At the PBEsol level, LaBrClI (space group Pm) (+3.38% shear strain between [100] and [010]) (remark: without LO-TO splitting) shows a highest-frequency Γ mode without LO–TO splitting of 213 cm⁻¹. At the BLYP level, PbAg2Se2 (space group P-3m1) (remark: without LO-TO splitting) shows a highest-frequency Γ mode without LO–TO splitting of 140 cm⁻¹. According to PBEsol, 2H-zinc monoselenide ((10-10) biaxial strain, ε∥ = -4.5%, ε⊥ = 0) (remark: without LO-TO splitting) has a highest-frequency Γ mode without LO–TO splitting of 257 cm⁻¹. Experiment gives unstrained ZnSe (zinc blende, F-43m) a highest zone-centre phonon of 205 cm⁻¹ (powder, 300 K, Raman scattering). According to PET-MAD-S 1.6 (machine-learned potential), Ti2ZnGa5 (space group Cmmm) (remark: without LO-TO splitting) has a highest-frequency Γ mode without LO–TO splitting of 266 cm⁻¹. According to PBEsol, L12 TiPd3 (ε_biax = +1.5% in the (111) plane) (remark: without LO-TO splitting) has a highest-frequency Γ mode without LO–TO splitting of 217 cm⁻¹. According to PBEsol, ScW2Al4 (space group I4/mmm) (remark: without LO-TO splitting) has a highest-frequency Γ mode without LO–TO splitting of 436 cm⁻¹. According to PBEsol, Zn2SeTe (space group Pmn21) (remark: without LO-TO splitting) has a highest-frequency Γ mode without LO–TO splitting of 216 cm⁻¹. At the PBEsol level, Zr3CoNi2Ga3 (space group P-62m) (remark: without LO-TO splitting) shows a highest-frequency Γ mode without LO–TO splitting of 239 cm⁻¹. According to r2SCAN, MgCdZn2S4 (space group Amm2) (remark: without LO-TO splitting) has a highest-frequency Γ mode without LO–TO splitting of 367 cm⁻¹. According to MACE-MPA-0 (machine-learned potential), MgPt2Sn (space group I4/mmm) (remark: doubtful: it relaxed to a cell whose proportions differ from the given one's by over 8%; without LO-TO splitting) has a highest-frequency Γ mode without LO–TO splitting of 268 cm⁻¹. At the MACE-MPA-0 (machine-learned potential) level, La3Zn2 (space group I4/mmm) (remark: without LO-TO splitting) shows a highest-frequency Γ mode without LO–TO splitting of 111 cm⁻¹. At the PBEsol level, Ca3MgCu2 (space group P4/mmm) (ε_biax = +0.5% in the (100) plane) (remark: without LO-TO splitting) shows a highest-frequency Γ mode without LO–TO splitting of 206 cm⁻¹. According to PBEsol, MoRu7 (space group Cmm2) (remark: without LO-TO splitting) has a highest-frequency Γ mode without LO–TO splitting of 258 cm⁻¹. At the MACE-MPA-0 (machine-learned potential) level, TiNbWRu (space group Pmmm) (remark: without LO-TO splitting) shows a highest-frequency Γ mode without LO–TO splitting of 236 cm⁻¹. According to HSE06, LuRu3B (space group Pm-3m) (lattice fixed to that of HfRu3B) (remark: without LO-TO splitting) has a highest-frequency Γ mode without LO–TO splitting of 582 cm⁻¹. At the GFN1-xTB (tight binding) level, In2Al4P3As3 (space group P3m1) (remark: without LO-TO splitting) shows a highest-frequency Γ mode without LO–TO splitting of 424 cm⁻¹. At the HSEsol level, CdHgSe2 (space group P4/mmm) (remark: without LO-TO splitting) shows a highest-frequency Γ mode without LO–TO splitting of 162 cm⁻¹. At the PBEsol level, TiMo3Si2C6 (space group P3m1) (-1.5% uniaxial strain along [0001]) (remark: without LO-TO splitting) shows a highest-frequency Γ mode without LO–TO splitting of 771 cm⁻¹. At the PBEsol level, BaBiAsO6 (space group P312) (on the lattice of SrBiAsO6) (remark: without LO-TO splitting) shows a highest-frequency Γ mode without LO–TO splitting of 677 cm⁻¹. At the GAM level, Hg4CdSeTe4 (space group R3m) (shear strain of +3.6% between the [11-20] and [0001] directions) (remark: without LO-TO splitting) shows a highest-frequency Γ mode without LO–TO splitting of 135 cm⁻¹. According to PBEsol, ScAu2Sn (space group P4/mmm) (remark: without LO-TO splitting) has a highest-frequency Γ mode without LO–TO splitting of 212 cm⁻¹. According to PET-OMat-S (machine-learned potential), Ti2Pt2NiCuAl2 (space group P-4m2) (under an applied pressure of 2.5 GPa) (remark: without LO-TO splitting) has a highest-frequency Γ mode without LO–TO splitting of 325 cm⁻¹. At the PBEsol level, CdMgS2 (space group Pmn21) (remark: without LO-TO splitting) shows a highest-frequency Γ mode without LO–TO splitting of 347 cm⁻¹. At the PET-OMat-S (machine-learned potential) level, ordered InAs0.4Sb0.6 (space group Imm2) ((001) biaxial strain, ε∥ = -4.5%, ε⊥ = 0) (remark: without LO-TO splitting) shows a highest-frequency Γ mode without LO–TO splitting of 225 cm⁻¹. According to r2SCAN, Mg3Ti2 (space group R-3m) (on the lattice of Mg3Hf2) (remark: without LO-TO splitting) has a highest-frequency Γ mode without LO–TO splitting of 281 cm⁻¹. At the rVV10 level, SnPt2Se6 (space group P-3m1) (remark: without LO-TO splitting) shows a highest-frequency Γ mode without LO–TO splitting of 227 cm⁻¹. According to PBEsol, Ge3C (space group P3m1) (remark: without LO-TO splitting) has a highest-frequency Γ mode without LO–TO splitting of 606 cm⁻¹. According to PBEsol, YRh2NiB (space group P4/mmm) (-2% uniaxial strain along [100]) (remark: without LO-TO splitting) has a highest-frequency Γ mode without LO–TO splitting of 610 cm⁻¹. According to PBEsol, ecandrewsite (zinc metatitanate) (remark: without LO-TO splitting) has a highest-frequency Γ mode without LO–TO splitting of 688 cm⁻¹. At the r2SCAN level, Ti2PdNi3Al2 (space group P-4m2) (shear strain of +3% between the [001] and [100] directions) (remark: without LO-TO splitting) shows a highest-frequency Γ mode without LO–TO splitting of 357 cm⁻¹. According to HSE06, Na2HfTeO6 (space group R-3) (remark: without LO-TO splitting) has a highest-frequency Γ mode without LO–TO splitting of 885 cm⁻¹. At the r2SCAN level, AlIn3P3Sb (space group Pm) (under uniaxial strain of +2.4% in the [100] direction, other dimensions fixed) (remark: without LO-TO splitting) shows a highest-frequency Γ mode without LO–TO splitting of 404 cm⁻¹.